DFT results

| crystal | symmetry | case | functional | remark | result | lab value |
|---|---|---|---|---|---|---|
| ordered Ge2.5Si0.5N4 | I-4 | - | PBE0@PBE | - | calculated widest band gap in the vicinity of the Fermi level 4.508 eV; calculated ε(lowest unoccupied) − ε(highest occupied) 4.508 eV | - |
| TiPtNi2Si4 | Pm | Ni-site Co (site 1 of 2), 1 in every 8 substituted | PBE | - | cell parameter a 5.424 Å; lattice constant b 3.445 Å; length of lattice vector c 6.053 Å; mean distance between the dopant and its 10 nearest neighbours 2.586 Å; change in average atomic volume -0.189 % | - |
| CdNi2Br6 | C2/m | sheet, 1 layer | rev-vdW-DF2 | - | magnetization M 0.44 Bohr magnetons per atom | - |
| YTeCl | P63mc | (11-20) surface plane, 8.5 Å slab | HSE06@PBE | - | electron affinity (EA) 3.01 eV | - |
| Cr3Si | Fm-3m | (110) surface, 8.0 Å film | PBE | doubtful | average DOS within approximately ±0.2 eV of the Fermi level 0.878 states/eV per atom; electron spin polarization in an energy window around E_F -14.30 %; largest local spin magnetic moment μ_spin 2.170 μB | - |
| silicon(IV) oxide | Cc | (010) surface plane, 4.3 Å slab | WC | doubtful: it includes the strain energy of another functional's geometry | specific surface energy 0.54 J m-2 | SiO2 (amorphous): mean surface energy 0.259 J/m² (296 K, surface in air, HF solution calorimetry) |
| Fe2Co2Ni3Pt | I4mm | - | PBEsol | - | V/N 11.3 Å3/atom | - |
| beta-Sn3N4 | P63/m | (0001) surface, 3.5 Å film | PBE+D3(BJ) | doubtful: it includes the strain energy of another functional's geometry | specific surface energy 0.99 J m-2 | - |
| gamma titanium monoaluminide | - | - | PBE | - | average DOS within approximately ±0.2 eV of the Fermi level 0.906 states/eV per atom; mean carrier speed at the Fermi energy 3.695 10⁵ m/s | - |
| lithium metaaluminate | P41212 | - | PBE | - | V/N 10.7 Å3/atom | volume 10.43 Å³/atom (345 K, diffraction) |
| Li2TaNbO6 | C2 | - | SevenNet-l3i5 (machine-learned potential) | - | V/N 12.7 Å3/atom | - |
| HgPSe3 | C2/c | two-dimensional crystal, 1L nanosheet | PBE+D3(BJ) | - | E_f -0.03 eV per atom | - |
| lithium hexafluoroplatinate(IV) | P42/mnm | (001) surface plane, 18.3 Å slab | rSCAN | - | ionization energy 7.53 eV | - |
| Pt2Mo-type MoNi2 | Immm | (001) surface, 11.4 Å film | PBE | doubtful: it includes the strain energy of another functional's geometry | specific surface energy 2.53 J m-2 | - |
| tetragonal BiOI | P4/nmm | Sn substituting for Bi, 1 in 8 | PET-OMat-S+D3(BJ) (machine-learned potential) | - | substitution energy E_sub 0.39 eV | - |
| monoclinic cobalt diantimonide | - | (001) surface plane, 8.6 Å slab | PBEsol | - | average DOS within approximately ±0.2 eV of the Fermi level 0.587 states/eV per atom | - |
| PtSeTe | P3m1 | (11-20) surface plane, 11.8 Å slab | LDA | - | workfunction 5.22 eV | - |
| ZrNbF6 | Fm-3m | neutral vacant Zr site, cell size N_atoms = 32 | PBE | - | average DOS within approximately ±0.4 eV of the Fermi level 0.551 states/eV per atom | - |
| Hf2SnS3Se3 | Cm | - | PBE | doubtful: the gap is so narrow that the bands may be inverted | m_e* 0.50 m₀ | - |
| ZnO | P42/mnm | (100) surface, 5.5 Å film | PBEsol | - | specific surface energy 0.62 J m-2 | - |
| SrCaZn4P4 | C2/m | - | PBE | - | reciprocal of the direction-averaged inverse hole effective mass 0.210 m₀ | - |
| TiNbRu2 | P4/mmm | Ti-site Ag, doped with 12.5% silver and biaxially strained by +1% in the (001) plane | PBE | doubtful | average DOS within approximately ±0.4 eV of the Fermi level 0.675 states/eV per atom | - |
| Ti3Mo3Ga4 | Amm2 | Si substituting for Ga (site 3 of 3), 12.5% Si | LDA | - | average DOS within approximately ±0.4 eV of the Fermi level 0.477 states/eV per atom | - |
| LiFe6Ge4 | R-3m | (10-11) surface plane, 8.4 Å slab | PBEsol | not the ground state | ⟨d_NN⟩ 2.394 Å; slab thickness between the outermost nuclei 8.348 Å; shortest nearest-neighbor distance 2.282 Å | - |